Calculated properties

BiAsSe3 (space group P21/c)
functional: r2SCAN+D4
calculated band gap: 1.21 eV

RhCu7Al6 (space group R-3m)
functional: DFT (r2SCAN)
E$_{compound}$ − E$_{competing}$ phases: 25 meV atom⁻¹
DOS at the Fermi level: 0.22 per eV per atom

beta-CoGa
functional: DFT (r2SCAN)
G: 93 GPa
Young's modulus: 238 GPa

SrSeO$_3$ (strontium selenite) (space group Pnma, orthorhombic)
functional: r2SCAN+rVV10
volume: 15.0 Å³/atom
expt.: SrSeO3 (P21/m): volume 15.29 Å³/atom (295 K, diffraction)